DFT results

1. K6F4BrCl [C2/m]: r2SCAN+D3(BJ) enthalpy of formation -2.69 eV per atom
2. BaBO3 [P1]: DFT (r2SCAN) V/N 15.7 Å^3/atom
3. B1 aluminum nitride, -0.5% biaxial strain parallel to (001): DFT (PBEsol) calculated smallest valence-to-conduction band gap at the same k-point 5.638 eV [experiment: AlN (F-43m): smallest direct gap = 5.93 eV (film, spectroscopic ellipsometry)]
4. SnZr3O8 [Cm]: optPBE-vdW excess enthalpy over a mechanical mixture of C2/m SnO2 and C2/m ZrO2 -3.330 meV/atom
5. SnHgAg2Se2Te2 [Fmm2]: DFT (r2SCAN) V/N 31.0 Å^3/atom
6. zirconium dioxide [Pbca], same cell size and shape as SnO2: r2SCAN+SOC calculated smallest valence-to-conduction band gap at the same k-point 4.493 eV [experiment: unstrained ZrO2 (monoclinic, P21/c): smallest direct gap = 5.3 eV (electron energy loss spectroscopy)]
7. ZnZr2N [Cmcm]: r2SCAN+D3(BJ)+SOC enthalpy of formation -1.19 eV per atom
8. AlIn3As4 [P3m1]: PET-OMAD-S (machine-learned potential) softest optical mode frequency at q = 0 (negative if unstable) 34.75 cm⁻¹
9. CsNa2SbS4 [I-42m]: r2SCAN+SOC electron effective mass 1.02 m_e
10. Ca3Sn2PbSe6 [C2/m]: DFT (r2SCAN) V/N 27.2 Å^3/atom
11. Mo2GeSi3 [P4mm]: BEEF-vdW V/N 14.0 Å^3/atom
12. Cd3PFI2 [Pm]: AM05 electron effective mass 0.20 m_e
13. NbLaBa2O6 [C2/m], +2% [010] uniaxial strain: HSE06+BSE (remark: doubtful) ground-state direct-exciton binding energy 0.635 eV, refractive index at λ = 589 nm from the Bethe–Salpeter equation 2.234
14. In2Ru2LaC [P4/mmm]: DFT-LDA (remark: doubtful: it includes the strain energy of another functional's geometry) enthalpy of formation -0.16 eV per atom
15. wurtzite indium phosphide, +1% [1-100] uniaxial strain: DFT (r2SCAN) V/N 25.9 Å^3/atom [experiment: unstrained InP (F-43m): volume = 25.41 Å³/atom (diffraction)]
16. HgTl2SiSe4 [I-42m], -1.5% biaxial strain parallel to (100): DFT (PBEsol) ΔE vs. the undeformed cell 2.206 meV/atom, average in-plane normal stress (+ tensile, − compressive) -0.914 GPa
17. Ga2V2Y [I4/mmm], pressure: 10 GPa: HISS (remark: without LO-TO splitting) highest Γ-point phonon frequency 304 cm⁻¹
18. Hf2GeN4 [I-42d], +1.2% [001] uniaxial strain: r2SCAN+D3(BJ)-ATM+SOC ΔE vs. the undeformed cell 1.397 meV/atom, σ (uniaxial, tension positive) 2.907 GPa
19. ZnPdSr2 [R3m]: MACE-MPA-0 (machine-learned potential) C44 7.71 GPa, Hill-averaged Poisson ratio 0.304, polycrystalline longitudinal sound velocity 2.926 km s⁻¹, speed of sound (shear waves, polycrystal) 1.553 km s⁻¹, Debye temperature ΘD from the average sound velocity 159.7 K
20. HfSnSSe3 [P3m1]: PET-OMat-S+D3(BJ) (machine-learned potential) (remark: without LO-TO splitting) highest Γ-point phonon frequency 320 cm⁻¹
21. Zn3In2Se6 [R3]: PBEsol+D3 V/N 24.0 Å^3/atom
22. HgSr2F6 [Immm]: HSE06+BSE ground-state direct-exciton binding energy 1.741 eV, refractive index at λ = 589 nm from the Bethe–Salpeter equation 1.651
23. AlGa5P4Sb2 [Pmm2], -1.5% biaxial strain parallel to (001): B1WC calculated smallest valence-to-conduction band gap at the same k-point 1.101 eV
24. ScYN2 [Pmmn], +0.75% biaxial strain parallel to (001): DFT (r2SCAN) softest optical mode frequency at q = 0 (negative if unstable) 102.1 cm⁻¹
25. YLuLi2Se4 [P2/m]: DFT (r2SCAN) (remark: doubtful) electron effective mass 0.44 m_e
26. Au3Na2KSbP [R3m], -0.8% biaxial strain parallel to (0001): DFT (PBEsol) calculated Eg 0.00 eV
27. AgInSe2 [P2/m], same cell size and shape as YAgSe2: TASK calculated Eg 0.47 eV [experiment: unstrained AgInSe2 (I-42d): band gap = 1.2 eV]
28. IrKS2 [R3m]: PET-OMAD-S (machine-learned potential) V/N 19.7 Å^3/atom
29. AlScCO [R-3m]: DFT (r2SCAN) calculated smallest valence-to-conduction band gap at the same k-point 1.455 eV
30. iron distannide [P4/mmm]: optB88-vdW V/N 21.3 Å^3/atom [experiment: FeSn2 (I4/mcm): volume = 18.97 Å³/atom (diffraction)]
31. ZnAgNi2 [P4/mmm]: HSE03 softest optical mode frequency at q = 0 (negative if unstable) 130.4 cm⁻¹
32. ZnZr2Sc [I-4m2]: vdW-DF density of states N(E) averaged over approximately EF ± 0.2 eV 1.149 states/eV per atom, Fermi-surface average of vF 2.531 10⁵ m/s